InFeNP (space group No. 25), under biaxial strain of -1.5% in the (001) plane
functional: GGA-PBEsol
average DOS within approximately ±0.2 eV of the Fermi level: 0.469 states/eV per atom
strain energy per atom: 5.045 meV per atom
half-trace of the in-plane stress tensor (compression negative): -3.704 GPa

Sn6O (space group No. 162)
functional: GFN1-xTB (tight binding)
compression modulus: 186 GPa

RuW2NbO8 (space group No. 65), 3 GPa
functional: GGA-PBE
cell volume per atom: 11.2 Å³ per atom

HfNbTi2Si4 (space group No. 47), under biaxial strain of -0.75% in the (100) plane
functional: MACE-MPA-0 (machine-learned potential)
cell volume per atom: 15.6 Å³ per atom

SrIrCd4 (space group Pmma), +1.5% biaxial strain in the (001) plane
functional: GGA-PBEsol
cell volume per atom: 23.3 Å³ per atom

cubic perovskite KMgH3, under biaxial strain of +1.5% in the (001) plane
functional: SevenNet-l3i5 (machine-learned potential)
cell volume per atom: 13.3 Å³ per atom
experimental value: unstrained KMgH3 (Pm-3m): volume = 13.04 Å³/atom (diffraction)

TlAsSn2N4 (space group No. 82), 4 GPa
functional: GGA-PBEsol
ρ_calc: 7.820 g/cc
average nearest-neighbor distance ⟨d_NN⟩: 2.064 Å
avg. NN distance at the Sn site (4 neighbors): 2.434 Å

K3Cl2Br (space group No. 164), under biaxial strain of +2% in the (0001) plane
functional: GGA-PBEsol
harmonic mean of the directional hole effective masses: 1.248 m_0

polar orthorhombic HfO2 (space group No. 29)
functional: DFT-LDA
enthalpy of formation: -4.00 eV atom⁻¹
experimental value: HfO2 (phase not stated): formation enthalpy = -1147.7 kJ/mol, or -3.965 eV/atom

Ag2Bi2S3Te3 (space group No. 8)
functional: GGA-PBE
cell volume per atom: 30.9 Å³ per atom

AuCuV2Se4 (space group No. 187), 15 GPa
functional: GGA-PBE
average DOS within approximately ±0.2 eV of the Fermi level: 0.398 states/eV per atom

LiVF3 (space group No. 148)
functional: WC
highest spin moment of any atom: 2.249 Bohr magnetons

GaBP2 (space group No. 160)
functional: PET-MAD-S 1.6 (machine-learned potential)
cell volume per atom: 15.7 Å³ per atom

TaVP2 (space group No. 5), under biaxial strain of -0.5% in the (001) plane
functional: r²SCAN
maximum first-shell Ta–neighbour separation r_max: 2.555 Å
strain along the (001) plane normal: 0.218 %

delafossite CuRhO2 (space group R-3m), -1.5% biaxial strain in the (0001) plane
functional: SevenNet-0 (machine-learned potential)
cell volume per atom: 12.0 Å³ per atom
experimental value: unstrained CuRhO2 (R-3m): volume = 11.71 Å³/atom (diffraction)

Al4AsP3 (space group No. 215)
functional: GGA-PBEsol
ρ_calc: 2.724 g/cc
average nearest-neighbor distance ⟨d_NN⟩: 2.383 Å
lattice parameter a: 5.519 Å
avg. NN distance at the P site (4 neighbors): 2.377 Å

NbVN2 (space group No. 123)
functional: r²SCAN
remark: doubtful
spin polarisation in the vicinity of the Fermi level: 25.74 %
highest spin moment of any atom: 1.649 Bohr magnetons

PdSe2O5 (space group No. 15), [001]–[010] shear strain: +2.25%
functional: rev-vdW-DF2
calculated bandgap: 0.79 eV

cubic perovskite CsCaBr3 (space group No. 221)
functional: GGA-PBE
modulus of rigidity (Hill average): 10.63 GPa
Young's modulus E in the Hill approximation: 26.99 GPa
elastic stiffness constant C11: 41.48 GPa
elastic stiffness constant C12: 8.58 GPa
elastic stiffness constant C44: 7.88 GPa

BaSr2Cl6 (space group No. 174), under biaxial strain of -3% in the (0001) plane
functional: HSE06@PBE
calculated minimum direct energy gap: 6.162 eV

AlBN2 (space group No. 160)
functional: DFT-LDA
remark: without LO-TO splitting
highest phonon wavenumber at q = 0 (without LO–TO splitting): 1037 cm⁻¹

WSeTe, sheet
functional: DFT-LDA
average nearest-neighbor distance ⟨d_NN⟩: 2.582 Å
thickness excluding van der Waals radii: 3.481 Å
lattice parameter a: 3.365 Å
avg. NN distance at the W site (6 neighbors): 2.610 Å

LaAlGe (space group No. 109), uniaxially strained by +0.75% along [110]
functional: GGA-PBE
average transverse strain: -0.108 %

VMoN2 (space group No. 166)
functional: optB88-vdW
remark: doubtful: it includes the strain energy of another functional's geometry
enthalpy of formation: -0.92 eV atom⁻¹